Formula	Symmetry	Case	Theory	Remark	Vacuum work function [eV]	measured
hexagonal CoMnGe	-	(112̄0) slab, 8.2-Å-thick slab	optB86b-vdW	-	4.82	-
α-zirconium monosilicide	-	(010) slab, 5.7-Å-thick slab	r²SCAN	-	3.75	-
Cu₃Pt₂	R3̄m, No. 166	(101̄1) slab, 6.9-Å-thick slab	PBEsol	-	5.15	-
WHfTe₈	P422, No. 89	(100) slab, 6.5-Å-thick slab	PBEsol	-	4.68	-
rock-salt HfC	Fm-3m	(001) surface, 4.6 Å film	PBE	-	2.76	HfC (Fm-3m): work function 4.63 eV
CaHfIrZn	F-43m	(110) surface, 4.7 Å film	PBEsol	-	3.07	-
orthorhombic nickel germanide	Pnma, No. 62	(010) slab, 6.9-Å-thick slab	PBEsol	-	4.67	-
Sn (tin)	-	(110)-oriented film, thickness of about 10 Å, with substitution of the outermost Sn by Ge	PBE	-	4.45	-
theta-CuAl₂	-	(101) slab, 9.4-Å-thick slab	r²SCAN+D3(BJ)	-	4.61	-
VCoSi	-	(110) film, about 12 Å thick (on the ordered crystal's own axes)	PBE	-	4.41	-
SnMnGe	P4/nmm, No. 129	(100) slab, 10.8-Å-thick slab	PBE	not the ground state	4.33	-
Pd₂GeSi	Pmn2₁, No. 31	(100) slab, 5.2-Å-thick slab	r²SCAN	-	4.60	-
LaIn3	-	(111) film, about 8 Å thick	PBEsol	-	3.55	-
NiCoFe₂	Imm2, No. 44	(100) slab, 3.7-Å-thick slab	LDA	-	4.23	-
Nb₂As₃P	Cm, No. 8	(010) slab, 8.3-Å-thick slab	PBEsol	-	4.50	-
NbO2	P63/mmc	sheet, 2 layers	PBE+D3(BJ)	-	7.05	-
Al₃TaTi₂	Pmmm, No. 47	(110) slab, 4.6-Å-thick slab	PBEsol	-	4.59	-
GaBi (gallium bismuthide)	-	(110)-oriented film, thickness of about 13 Å, with substitution of the outermost Bi by As	PBE	-	4.33	-
MnFe2Si	Fm-3m	(110) surface, 7.8 Å film	PBEsol	doubtful	4.93	-
ZrSeTe	P3m1, No. 156	two-dimensional crystal, layer count 3	LDA	doubtful	5.22	-
NbW	Cmmm	(100) surface, 8.1 Å film	PBE	-	3.87	-
MnSb₄	C2/m, No. 12	(110) slab, 7.9-Å-thick slab	PBE	-	4.54	-
Mo₃TiCN	Imm2, No. 44	(010) slab, 4.2-Å-thick slab	PBEsol	-	4.16	-
rock-salt SnAs	Fm-3m	(110) surface, 10.1 Å film	PBE	-	4.62	-
MoWS₄	-	Ga_W center in a sheet, 16.7% Ga doping	PBEsol	-	5.54	-
rutile-type cobalt(II) fluoride	-	(100) slab, 6.9-Å-thick slab	PBEsol	-	5.60	-
VZrC₂	R3̄m, No. 166	(101̄0) slab, 3.6-Å-thick slab	PBE	-	3.06	-
Nb₂AsP	Imm2, No. 44	(010) slab, 15.3-Å-thick slab	PBEsol	-	4.58	-
PtCdPb	F-43m	(110) surface, 6.9 Å film	PBEsol	-	4.33	-
GeSb₂Se₂Te₂	R3̄m, No. 166	(101̄1) slab, 3.5-Å-thick slab	r²SCAN	-	4.88	-
RuZrSi₂	Pmc2₁, No. 26	(010) slab, 14.1-Å-thick slab	r²SCAN	-	3.00	-
ZrHf₅N₆	C2/m, No. 12	(100) slab, 20.3-Å-thick slab	PBEsol	-	2.40	-